DFT results

In$_{2}$AlN$_{3}$ (indium aluminum nitride) in I-4m2 | AM05 | theoretical electronic band gap: 0.52 eV
CsNaHgS$_{2}$ (cesium sodium mercury sulfide) in I-4m2 | DFT (r2SCAN) (remark: without LO-TO splitting) | top zone-centre optical mode: 276 cm-1
BaCu$_{2}$GaS$_{4}$ (barium copper gallium sulfide) in I-42m | PET-OMAD-S (machine-learned potential) | formation energy per atom: -0.85 eV per atom
Cu-In compound Cu$_{5}$In in C2/m, under biaxial strain of +1.5% in the (001) plane | hybrid DFT (HSE06) | mean atomic volume: 13.8 A^3/atom
AuMnS2 in R-3m | LDA+SOC | net spin moment: 0.50 Bohr magnetons per atom
Ta$_{2}$V$_{2}$GeSi in P4mm | DFT (PBEsol) | near-Fermi-level density of states (DOS, window half-width ≈ 0.2 eV): 0.539 states/eV per atom
rock-salt TaC, under uniaxial strain of +3% in the [111] direction | DFT (r2SCAN) | near-Fermi-level density of states (DOS, window half-width ≈ 0.2 eV): 0.305 states/eV per atom | ⟨v$_{F}$⟩: 9.773 10⁵ m/s | σ (uniaxial, tension positive): 13.59 GPa
Zr$_{2}$N (zirconium nitride) in P-3m1 | DFT (PBEsol) | near-Fermi-level density of states (DOS, window half-width ≈ 0.2 eV): 1.011 states/eV per atom | ⟨v$_{F}$⟩: 2.576 10⁵ m/s
TiMoS$_{2}$Te$_{2}$ in P3m1 | HSE06+D3(BJ) | theoretical electronic band gap: 0.18 eV
Cs2Li4PSb in Pmm2 | PET-MAD-S 1.6 (machine-learned potential) | frequency of the lowest Γ-point optical mode (negative values denote imaginary frequencies): 35.38 cm-1
Rh-Zn-Cu compound RhZnCu$_{4}$ in F-43m | MS-B86bl | formation energy per atom: 0.05 eV per atom
Ag$_{3}$SbSe$_{3}$ in R3c | mTASK | hole eff. mass (directional harmonic avg.): 0.459 m_e
MgO in P42/mnm | DFT (LDA) | mean atomic volume: 12.0 A^3/atom [measured: MgO (Fm-3m): volume = 9.34 Å³/atom (300 K, diffraction)]
SrInGeH in P3m1 | DFT (PBEsol) (remark: doubtful: two programs disagree under PBEsol) | hole eff. mass (directional harmonic avg.): 0.852 m_e
GaAsO$_{4}$ in C222$_{1}$ | DFT (LDA) | mean atomic volume: 13.6 A^3/atom [measured: GaAsO4 (P3121): volume = 13.61 Å³/atom (173 K, diffraction)]
Li2ScYSe4 in P2/m | DFT (r2SCAN) | ⟨d⟩ from the Sc site to its 6 NNs: 2.741 Å